{"compound": "CaCo2B2N", "space_group": "I4/mmm", "method": "optB86b-vdW", "electronic density of states near the Fermi level (within about 0.4 eV) [states/eV per atom]": 0.671, "spin polarization near the Fermi level [%]": -26.89, "largest local magnetic moment (spin contribution) [μB]": 0.290}
{"compound": "CoZnSb", "space_group": "F-43m", "method": "MS-PBEl", "electronic density of states near the Fermi level (within about 0.4 eV) [states/eV per atom]": 0.720}
{"compound": "HfTe2Ti", "space_group": "P-62m", "method": "rev-vdW-DF2", "electronic density of states near the Fermi level (within about 0.4 eV) [states/eV per atom]": 0.412}
{"compound": "Ca2Ir3Nb4Pt", "space_group": "Amm2", "method": "GGA-PBEsol", "electronic density of states near the Fermi level (within about 0.4 eV) [states/eV per atom]": 0.587, "GH [GPa]": 52.34, "Young's modulus (Voigt–Reuss–Hill average) [GPa]": 141.0, "highest Gamma-point phonon wavenumber of the calculated cell [cm⁻¹]": 283.2, "Poisson's ratio (Hill)": 0.346, "longitudinal sound velocity vl (polycrystalline) [km s⁻¹]": 4.728}
{"compound": "B2 RhAl", "space_group": "Pm-3m", "system": "Ti substituting for Rh, 1 in 16", "method": "r²SCAN", "electronic density of states near the Fermi level (within about 0.4 eV) [states/eV per atom]": 0.308, "spin polarization near the Fermi level [%]": 24.40, "net μ_spin per cell [μB]": 2.663, "largest local magnetic moment (spin contribution) [μB]": 1.399}
{"compound": "A15-type GeV3", "system": "point defect Pb_V, 1 in 24", "method": "BEEF-vdW", "electronic density of states near the Fermi level (within about 0.4 eV) [states/eV per atom]": 0.982}
{"compound": "CoIr3", "space_group": "P-6m2", "method": "DFT-LDA", "electronic density of states near the Fermi level (within about 0.4 eV) [states/eV per atom]": 1.239, "spin polarization near the Fermi level [%]": -0.59, "largest local magnetic moment (spin contribution) [μB]": 1.500}
{"compound": "BaScSi", "space_group": "P4/nmm", "system": "point defect Pb_Si, 1 in 8", "method": "DFT-LDA", "electronic density of states near the Fermi level (within about 0.4 eV) [states/eV per atom]": 0.855}
{"compound": "Ga2MnO8Sb", "space_group": "Cmmm", "system": "neutral point defect Vac_O (next to 1 Ga, 1 Mn and 1 Sb), 24-atom cell", "method": "GGA-PBEsol", "electronic density of states near the Fermi level (within about 0.4 eV) [states/eV per atom]": 0.071, "spin polarization near the Fermi level [%]": 55.23, "net μ_spin per cell [μB]": 6, "largest local magnetic moment (spin contribution) [μB]": 2.470}
{"compound": "Ag2Al4CuIr", "space_group": "P3m1", "method": "rev-vdW-DF2", "electronic density of states near the Fermi level (within about 0.4 eV) [states/eV per atom]": 0.248}
{"compound": "IrLa2Pt3Si4", "space_group": "P-4m2", "system": "point defect Ga_Pt (4-fold site), 1 in 12", "method": "GGA-PBEsol", "electronic density of states near the Fermi level (within about 0.4 eV) [states/eV per atom]": 0.475}
{"compound": "CaNbO6Sr2", "space_group": "P2_1/c", "system": "neutral point defect Vac_Nb, 40-atom cell", "method": "GGA-PBEsol", "electronic density of states near the Fermi level (within about 0.4 eV) [states/eV per atom]": 0.247}
{"compound": "Nb3Ta2", "space_group": "Fmmm", "method": "r2SCAN+SOC", "electronic density of states near the Fermi level (within about 0.4 eV) [states/eV per atom]": 1.357}
{"compound": "L10 CoPt", "space_group": "P4/mmm", "experiment": "ordered moment = 1.7 μB (for Co, on a powder)", "method": "GGA-PBEsol", "electronic density of states near the Fermi level (within about 0.4 eV) [states/eV per atom]": 1.175, "spin polarization near the Fermi level [%]": -53.35, "largest local magnetic moment (spin contribution) [μB]": 1.851}
{"compound": "Al4MoNi2Ti", "space_group": "Pmm2", "system": "neutral point defect Vac_Al (next to 6 Al, 2 Mo, 2 Ni and 2 Ti), 32-atom cell", "method": "GGA-PBEsol", "electronic density of states near the Fermi level (within about 0.4 eV) [states/eV per atom]": 0.689}
{"compound": "AgPdS4V2", "space_group": "P-3m1", "method": "GGA-PBEsol", "electronic density of states near the Fermi level (within about 0.4 eV) [states/eV per atom]": 0.403}
{"compound": "Ag3Al5", "space_group": "P1", "system": "neutral point defect Vac_Al (site 5 of 5), 32-atom cell", "method": "r2SCAN+D4+SOC", "electronic density of states near the Fermi level (within about 0.4 eV) [states/eV per atom]": 0.314}
{"compound": "HfZr5Au2N2", "space_group": "I4/mmm", "method": "MS2", "electronic density of states near the Fermi level (within about 0.4 eV) [states/eV per atom]": 0.642}
{"compound": "CaIr4Si2", "space_group": "P4_2/mnm", "system": "neutral point defect Ir_Ca, 28-atom cell", "method": "OFR2", "electronic density of states near the Fermi level (within about 0.4 eV) [states/eV per atom]": 0.709}
{"compound": "Cu2Ti", "space_group": "Fd-3m", "method": "DFT-LDA", "electronic density of states near the Fermi level (within about 0.4 eV) [states/eV per atom]": 1.246, "spin polarization near the Fermi level [%]": 30.02, "largest local magnetic moment (spin contribution) [μB]": 0.972}
{"compound": "NbSc2Si2", "space_group": "P4/mbm", "method": "GGA-PBEsol", "electronic density of states near the Fermi level (within about 0.4 eV) [states/eV per atom]": 0.786}
{"compound": "Heusler GaRu2V", "system": "point defect Mn_Ru, 1 in 16", "method": "r²SCAN", "electronic density of states near the Fermi level (within about 0.4 eV) [states/eV per atom]": 0.242}
{"compound": "Rh4Ni", "space_group": "I4/mmm", "system": "neutral Rh vacancy (next to 4 Ni and 8 Rh), 25-atom cell", "method": "r²SCAN", "electronic density of states near the Fermi level (within about 0.4 eV) [states/eV per atom]": 1.474}
{"compound": "Co2Mo2Ru3", "space_group": "P3m1", "method": "r²SCAN", "electronic density of states near the Fermi level (within about 0.4 eV) [states/eV per atom]": 0.941, "spin polarization near the Fermi level [%]": -21.50, "largest local magnetic moment (spin contribution) [μB]": 2.022}